At the r²SCAN level, HfZrTi2O8 in I-4m2 shows a calculated direct gap E_g,dir of 3.884 eV.

According to rigid-ion Morse (force field), ordered Zr0.25Ti0.75O2 in P2 (-0.8% uniaxial strain along [001]) has a cell volume per atom of 10.9 Å^3/atom.

At the GGA-PBEsol level, pre-perovskite lead titanate (+1% biaxial strain in the (110) plane) shows a cell volume per atom of 14.7 Å^3/atom. Measurements on unstrained PbTiO3 (I4/m) find a volume of 14.65 Å³/atom (293 K, diffraction).

At the LDA level, Ag2CuAl in C2/c shows an average DOS within approximately ±0.4 eV of the Fermi level of 0.272 states/eV per atom.